{"compound": "AlNaO6PbSn", "space_group": "R3, no. 146", "method": "WC", "calculated energy gap [eV]": 0.91}
{"compound": "Ga5InSe3Te3", "space_group": "Cm, no. 8", "system": "nanosheet, 1 layer", "method": "rVV10", "remark": "doubtful", "VBM depth below vacuum [eV]": 5.35}
{"compound": "AlAsB3N3", "space_group": "Pm, no. 6", "system": "neutral missing nitrogen atom (v_N) (site 2 of 3), 32-atom cell", "method": "GGA-PBEsol", "DOS near E_F (about ±0.4 eV) [states/eV per atom]": 0.098}
{"compound": "PbSnS2", "space_group": "P21/c", "system": "sheet, 2 layers", "method": "HSE", "calculated smallest valence-to-conduction band gap at the same k-point [eV]": 1.978}
{"compound": "AuCu5Y8Zn2", "space_group": "I4/mmm, no. 139", "method": "r²SCAN", "theoretical density [g cm⁻³]": 6.539, "mean NN distance [Å]": 3.011, "a [Å]": 4.958, "lattice parameter c [Å]": 28.04, "avg. distance from Au to its 8 NNs [Å]": 3.049, "avg. distance from Cu to its 8 NNs [Å]": 3.020}
{"compound": "Pd6AuCu2Sn3", "space_group": "Pmmm", "system": "neutral Cu-on-Sn antisite (next to 2 Au, 2 Cu and 8 Pd), 24-atom cell", "method": "r²SCAN+D3(BJ)-ATM", "DOS near E_F (about ±0.4 eV) [states/eV per atom]": 0.326}
{"compound": "HfZr2TiS4O4", "space_group": "C2", "method": "r²SCAN", "mean atomic volume [Å³ per atom]": 18.2}
{"compound": "Nb8Ru", "space_group": "I4/mmm", "system": "(101) surface, 6.1 Å film", "method": "HSE", "remark": "doubtful: it includes the strain energy of another functional's geometry", "surface formation energy [J m-2]": 2.75}
{"compound": "CaYPTe", "space_group": "R3m", "method": "MACE-MPA-0 (machine-learned potential)", "bulk modulus K [GPa]": 52}
{"compound": "Au3In4Sn2", "space_group": "I-4m2, no. 119", "system": "(100) facet, 7.0 Å film", "method": "HSE", "calculated energy gap [eV]": 0.00}
{"compound": "Ca2IrNi4Sb3", "space_group": "C222, no. 21", "system": "arsenic incorporated on the antimony sublattice (As_Sb) (4-fold site), 1 in 9", "method": "GGA-PBEsol", "DOS near E_F (about ±0.4 eV) [states/eV per atom]": 0.829}
{"compound": "AlBaPdZn", "space_group": "R3m, no. 160", "system": "(11-20) facet, 6.5 Å film", "method": "GGA-PBEsol", "E_vac − E_F [eV]": 2.48}
{"compound": "Hg3Y", "space_group": "P6_3/mmc, no. 194", "method": "GGA-PBEsol", "DOS near E_F (about ±0.4 eV) [states/eV per atom]": 0.514}
{"compound": "Ba2N", "space_group": "R-3m", "system": "(11-20) surface, 9.9 Å film", "method": "r²SCAN", "E_vac − E_F [eV]": 2.15}
{"compound": "O4TiV", "space_group": "I4_1md, no. 109", "method": "HSE", "remark": "doubtful: it includes the strain energy of another functional's geometry", "E_form [eV/atom]": -2.90}
{"compound": "AsBaO6V", "space_group": "P312, no. 149", "system": "(11-20) facet, 10.0 Å film", "method": "HSE", "calculated smallest valence-to-conduction band gap at the same k-point [eV]": 3.913}
{"compound": "Hf2GaN", "space_group": "R-3m", "system": "(11-20) surface, 7.9 Å film", "method": "BLYP", "remark": "doubtful: it includes the strain energy of another functional's geometry", "surface formation energy [J m-2]": 1.48}
{"compound": "Ag2Se8Sn3", "space_group": "C2/m, no. 12", "system": "indium incorporated on the tin sublattice (In_Sn) (site 2 of 2), 1 in 6", "method": "GGA-PBEsol", "substitution energy [eV]": 0.19}
{"compound": "β-O3Te", "system": "ruthenium incorporated on the tellurium sublattice (Ru_Te), 1 in 8", "method": "r²SCAN+SOC", "calculated largest gap near E_F [eV]": 0.538, "calculated energy gap between occupied and unoccupied states [eV]": 0.112, "lab value": "undoped O3Te (VF3-type rhombohedral (phase I, beta-O3Te), R-3c): band gap 3.25 eV (powder)"}
{"compound": "MnCo2Al", "space_group": "P4/mmm", "system": "neutral Co-on-Al antisite, 32-atom cell", "method": "GGA-PBEsol", "DOS near E_F (about ±0.4 eV) [states/eV per atom]": 0.647, "DOS spin polarization near E_F [%]": 34.94, "total spin moment m_s of the cell [Bohr magnetons]": 37.11, "largest local magnetic moment (spin contribution) [Bohr magnetons]": 2.700}
{"compound": "BrRb", "space_group": "R3m, no. 160", "method": "PET-OMAD-S+D3(BJ) (machine-learned potential)", "bulk modulus K [GPa]": 16, "lab value": "BrRb (Fm-3m): bulk modulus 13.8 GPa"}
{"compound": "AgAs3Ca2Cu4", "space_group": "C222, no. 21", "system": "silicon incorporated on the arsenic sublattice (Si_As) (4-fold site), 1 in 9", "method": "HSE", "DOS near E_F (about ±0.4 eV) [states/eV per atom]": 0.210}
{"compound": "α-Ga2O3", "system": "(0001) facet, 4.5 Å film", "method": "PBEsol+D3", "CBM depth below vacuum [eV]": 3.74, "lab value": "Ga2O3 (C2/m): electron affinity 4 eV"}
{"compound": "B2Pt5", "space_group": "C2/c, no. 15", "system": "(001) facet, 11.4 Å film", "method": "GGA-PBEsol", "E_vac − E_F [eV]": 5.60}
{"compound": "SnV7", "space_group": "I4/mmm, no. 139", "system": "(100) facet, 8.5 Å film", "method": "r²SCAN+SOC", "E_vac − E_F [eV]": 4.57}
{"compound": "Au2CoSc3", "space_group": "P4/mmm, no. 123", "method": "HISS", "DOS near E_F (about ±0.4 eV) [states/eV per atom]": 0.425, "DOS spin polarization near E_F [%]": 3.17, "largest local magnetic moment (spin contribution) [Bohr magnetons]": 1.677}
{"compound": "ordered Ba0.75Ca0.25Se", "space_group": "P4/mmm, no. 123", "system": "neutral missing barium atom (v_Ba) (site 1 of 2), 32-atom cell", "method": "r²SCAN", "remark": "doubtful: the moment doesn't fit the electron count, so bands are partly filled on this k-mesh", "calculated largest gap near E_F [eV]": 2.487, "calculated energy gap between occupied and unoccupied states [eV]": 0.000}
{"compound": "HfV2O6", "space_group": "C2/m", "system": "(110) surface, 12.9 Å film", "method": "r²SCAN+D3(BJ)", "remark": "doubtful: it includes the strain energy of another functional's geometry", "surface formation energy [J m-2]": 1.10}
{"compound": "GaIn5P3Sb3", "space_group": "P3m1, no. 156", "system": "bismuth incorporated on the antimony sublattice (Bi_Sb) (site 1 of 3), 1 in 9", "method": "r²SCAN+D4", "remark": "doubtful: it includes the strain energy of another functional's geometry", "substitution energy [eV]": 0.52}
{"compound": "wurtzite AsGa", "space_group": "P6_3mc, no. 186", "system": "silver incorporated on the gallium sublattice (Ag_Ga), 1 in 18", "method": "DFT-LDA", "calculated energy gap between occupied and unoccupied states [eV]": 0.000}
{"compound": "As2Be", "space_group": "P2_1/c, no. 14", "system": "neutral missing arsenic atom (v_As) (site 3 of 4), 48-atom cell", "method": "GGA-PBEsol", "remark": "doubtful: the moment doesn't fit the electron count, so bands are partly filled on this k-mesh", "total spin moment m_s of the cell [Bohr magnetons]": 0.831, "largest local magnetic moment (spin contribution) [Bohr magnetons]": 0.171}
{"compound": "Al3Mo4", "space_group": "I4/mmm, no. 139", "system": "lead incorporated on the aluminum sublattice (Pb_Al) (next to 8 Al and 6 Mo), 1 in 15", "method": "rev-vdW-DF2", "remark": "doubtful: it includes the strain energy of another functional's geometry", "substitution energy [eV]": 2.05}